First-principles data

Formula & Symmetry & System & Theory & Remark & Result & experimental value \\
\hline
rhombohedral PtNiSi4 & R-3m, #166 & - & DFT-PBEsol & - & density 6.951 g/cm³; mean distance to the nearest neighbour 2.364 Å; lattice constant a 3.959 Å; lattice constant c 19.33 Å; mean distance from the Pt site to its 8 nearest neighbours 2.473 Å & - \\
NaCl-type YAs & - & at 4.5 GPa & PET-OMAD-S (machine-learned potential) & without LO-TO splitting & top optical phonon 201 cm⁻¹ & - \\
monoclinic Pb5SnS4Se2 & C2/m, #12 & +3% uniaxial strain along [010] & DFT-PBE & - & volume 28.0 Å³ per atom & - \\
Sr3Ru2SnO9 & Cmmm & +1.5% biaxial strain in the (001) plane, other dimensions held & DFT-PBE & - & mean distance to the nearest neighbour 2.177 Å; shortest distance from Sn to its first shell of neighbours 2.009 Å; longest distance from Sn to its first shell of neighbours 2.087 Å & - \\
zinc-blende TaN & F-43m, #216 & - & DFT (LDA) & - & density of states within about 0.2 eV of the Fermi level 0.621 states/eV per atom; mean Fermi velocity 3.980 10⁵ m/s & - \\
rhombohedral Ti4AlCN4 & R3m, #160 & - & PET-OMat-S (machine-learned potential) & - & lowest optical phonon at the zone centre (negative if imaginary) 108.4 cm⁻¹ & - \\
tetragonal ZrTaCN & P4/mmm, #123 & +1.6% uniaxial strain along [001], other dimensions held & DFT-r2SCAN & - & mean distance to the nearest neighbour 2.254 Å; shortest distance from C to its first shell of neighbours 2.254 Å; longest distance from C to its first shell of neighbours 2.324 Å & - \\
2H-WSSe & P63mc & - & GFN1-xTB (tight binding) & - & volume 17.8 Å³ per atom & - \\
monoclinic B3Al2Sb5 & C2, #5 & - & TPSS & - & hole mass (harmonic mean over directions) 0.182 m_e & - \\
orthorhombic Ti3Co2NiSi3 & Amm2, #38 & -3% uniaxial strain along [100] & DFT-PBEsol & - & density of states within about 0.2 eV of the Fermi level 0.846 states/eV per atom; energy relative to the unstrained cell 7.247 meV/atom; uniaxial stress, positive in tension -5.178 GPa & - \\
rhombohedral Li2IrMoO6 & R-3, #148 & - & PET-OMat-S (machine-learned potential) & - & elastic constant C44 120.2 GPa & - \\
trigonal TiGe3C4 & P3m1, #156 & - & PET-OMat-S (machine-learned potential) & - & energy of formation 0.27 eV per atom & - \\
hexagonal CrTiN2 & P63/mmc, #194 & - & MACE-MPA-0 (machine-learned potential) & - & bulk modulus 224 GPa & - \\
rhombohedral IrCo & R-3m, #166 & - & DFT (LDA) & - & net moment 0.00 μB per atom & - \\
monoclinic NaYC2O6 & C2, #5 & - & MACE-MPA-0 (machine-learned potential) & - & energy of formation -2.28 eV per atom & - \\
monoclinic Ca2IrMnO6 & P21/c, #14 & - & PBE+U & - & largest spin moment on one atom 4.110 μB & - \\
SrPSe3 & P21/c & -1.5% biaxial strain in the (001) plane & DFT-PBE & - & energy relative to the unstrained cell 1.741 meV/atom; mean in-plane stress, positive in tension -0.549 GPa & - \\
WMoSi4 & C2/m & +0.75% biaxial strain in the (001) plane & MACE-MPA-0 (machine-learned potential) & - & volume 13.7 Å³ per atom & - \\
hexagonal TaVN2 & P-6m2, #187 & - & SCAN & - & volume 9.7 Å³ per atom & - \\
monoclinic La2NiSnO6 & P21/c, #14 & +1.5% biaxial strain in the (001) plane & PBE+U & - & net moment 0.20 μB per atom & - \\
rhombohedral Hf6ZrC4N3 & R3m, #160 & - & DFT-r2SCAN & - & density of states within about 0.4 eV of the Fermi level 0.191 states/eV per atom & - \\
Cr3MnSe4 & P2/m & +1.2% uniaxial strain along [100] & DFT-PBEsol & - & lattice constant a 5.966 Å; lattice constant b 3.573 Å; lattice constant c 6.195 Å; density 6.625 g/cm³; mean distance to the nearest neighbour 2.530 Å; shortest distance from Se to its first shell of neighbours 2.509 Å & - \\
monoclinic NiI2 & C2/m, #12 & -2.4% uniaxial strain along [100] & rVV10 & - & largest spin moment on one atom 1.247 μB; energy relative to the unstrained cell 3.365 meV/atom; uniaxial stress, positive in tension -1.530 GPa & unstrained NiI2 (C2/m): ordered moment = 1.6 μB (for Ni, 4.2 K) \\
tetragonal Mg4CuO5 & I4/mmm, #139 & -2% biaxial strain in the (001) plane & DFT-PBEsol & - & density of states within about 0.2 eV of the Fermi level 0.289 states/eV per atom; energy relative to the unstrained cell 7.656 meV/atom; mean in-plane stress, positive in tension -6.794 GPa & - \\